[DFT (PBEsol)] AlSb [No. 216], under biaxial strain of -1.2% in the (001) plane: V/N = 29 Å³/atom; vs observed: unstrained AlSb (F-43m): volume 28.86 Å³/atom (diffraction)
[PBEsol+SOC] IrPdO4 [No. 65]: calculated VBM–CBM gap = 0.0 eV
[DFT-LDA] AlSi [P21/m]: DOS within ~0.2 eV of E_F = 0.323 states/eV per atom, average electron speed at the Fermi level = 11.21 10⁵ m/s
[HSE06 hybrid DFT] NaScSeTe [No. 160]: electron effective mass = 0.58 m₀
[HSE06 hybrid DFT] Ti3NiN [No. 63], using the Zr3NiN cell parameters: calculated VBM–CBM gap = 0.0 eV
[DFT-LDA] In2GaAl2Sb5 [No. 119]: V/N = 30 Å³/atom
[DFT (PBEsol)] In2SMoO8 [No. 65]: bulk modulus B = 160 GPa
[HSE12] SrMgSi [No. 62]: calculated VBM–CBM gap = 0.5 eV
[DFT-LDA] Na2Bi2O2SSe [No. 99], +1.5% strain applied along the [001] axis: V/N = 19 Å³/atom
[r2SCAN meta-GGA] Ti2IrAg [No. 123], using the Sc2IrAg cell parameters: average nearest-neighbor distance ⟨d_NN⟩ = 2.857 angstrom, mean bond length between the Ti site and its 8 nearest neighbours = 2.857 angstrom
[PET-OMat-S+D3(BJ) (machine-learned potential)] Zr3S2Se4 [No. 146], +1% strain applied along the [0001] axis (remark: without LO-TO splitting): highest phonon wavenumber at q = 0 (without LO–TO splitting) = 309 cm-1
[DFT (PBEsol)] YAlO3 [No. 74], -2% strain applied along the [100] axis: wavenumber of the lowest-lying optical phonon at the Brillouin zone centre (negative if imaginary) = 111.3 cm-1, direction-averaged optical dielectric constant = 4.266, long-wavelength refractive index n_∞ averaged over polarisation directions = 2.065; vs observed: unstrained YAlO3 (Pnma): refractive index 1.95 (single crystal, at 370 nm, Ce-activated); unstrained YAlO3 (orthorhombic distorted perovskite (Pbnm), Pnma): electronic permittivity 3.625 (single crystal, along b, 300 K, spectroscopic ellipsometry)